Li3Ti3V2Co5Ge5 (space group Imm2) was studied in r2SCAN+rVV10, where its shear modulus μ equals 104 GPa and its Young's modulus (Y) equals 259 GPa.
Within r2SCAN, Ca4HoAl15 (space group R-3m) is found to have a shear modulus μ of 63 GPa and a Young's modulus (Y) of 144 GPa.
RbAsP2O7 (space group C2) was studied in r2SCAN, where its shear modulus μ equals 12 GPa and its Young's modulus (Y) equals 33 GPa.
Mn5H2F8 (space group C2/m) was studied in r2SCAN+U, where its shear modulus μ equals 19 GPa and its Young's modulus (Y) equals 51 GPa.
Within r2SCAN+rVV10, Rb8HfS4 (space group F-43m) is found to have a shear modulus μ of 2 GPa and a Young's modulus (Y) of 5 GPa.
Within r2SCAN, CaCo2O4 (space group P2_1/m) is found to have a shear modulus μ of 77 GPa and a Young's modulus (Y) of 200 GPa.
Mg3MnO4 (space group Pm-3m) was studied in r2SCAN+U, where its shear modulus μ equals 110 GPa and its Young's modulus (Y) equals 268 GPa.
Ba2Sr3Rh2Pd2Ge4H5F (space group Imm2) was studied in PBEsol, where its shear modulus μ equals 33 GPa and its Young's modulus (Y) equals 82 GPa.
Within r2SCAN, CaHfNi2Sb2 (space group P-4m2) is found to have a shear modulus μ of 64 GPa and a Young's modulus (Y) of 157 GPa.
SnGeS2 (space group P2_1) was studied in r2SCAN+rVV10, where its shear modulus μ equals 8 GPa and its Young's modulus (Y) equals 22 GPa.
half-Heusler NbIrSn was studied in r2SCAN, where its shear modulus μ equals 78 GPa and its Young's modulus (Y) equals 206 GPa.
LiSr6Y2O9 (space group P-31m) was studied in r2SCAN, where its shear modulus μ equals 61 GPa and its Young's modulus (Y) equals 152 GPa.
Within r2SCAN+rVV10, Na2Mg3F8 (space group C2/m) is found to have a shear modulus μ of 26 GPa and a Young's modulus (Y) of 67 GPa.
Within r2SCAN, Ce3Be3Al2O12 (space group Ia-3d) is found to have a shear modulus μ of 109 GPa and a Young's modulus (Y) of 276 GPa.
La6Y5ScO18 (space group P2_1/c) was studied in r2SCAN, where its shear modulus μ equals 67 GPa and its Young's modulus (Y) equals 174 GPa.
NaYTiNbO6 (space group P21) was studied in r2SCAN+rVV10, where its shear modulus μ equals 84 GPa and its Young's modulus (Y) equals 217 GPa.
Hf4CN3 (space group Pm-3m) was studied in r2SCAN, where its shear modulus μ equals 188 GPa and its Young's modulus (Y) equals 458 GPa.
Within r2SCAN+rVV10, Li2ScZrSb8O15N (space group C2) is found to have a shear modulus μ of 19 GPa and a Young's modulus (Y) of 51 GPa.
Within r2SCAN, Cd2Ni2SnSbO8 (space group P2/m) is found to have a shear modulus μ of 43 GPa and a Young's modulus (Y) of 118 GPa.
β-PdBi2 was studied in r2SCAN+rVV10, where its shear modulus μ equals 17 GPa and its Young's modulus (Y) equals 46 GPa.
RuSi7 (space group R-3) was studied in r2SCAN, where its shear modulus μ equals 95 GPa and its Young's modulus (Y) equals 231 GPa.
Ba3SiO (space group P63/m) was studied in r2SCAN, where its shear modulus μ equals 15 GPa and its Young's modulus (Y) equals 39 GPa.
fayalite (iron orthosilicate) was studied in r2SCAN+U, where its shear modulus μ equals 46 GPa and its Young's modulus (Y) equals 124 GPa. When it is measured, the shear modulus is 51.2 GPa (fayalite (olivine), aggregate average from single-crystal data, Brillouin spectroscopy) and the Young's modulus is 141 GPa (296 K, from the bulk modulus and Poisson's ratio measured by Chung).
Within r2SCAN, AcCd2 (space group Imma) is found to have a shear modulus μ of 17 GPa and a Young's modulus (Y) of 45 GPa.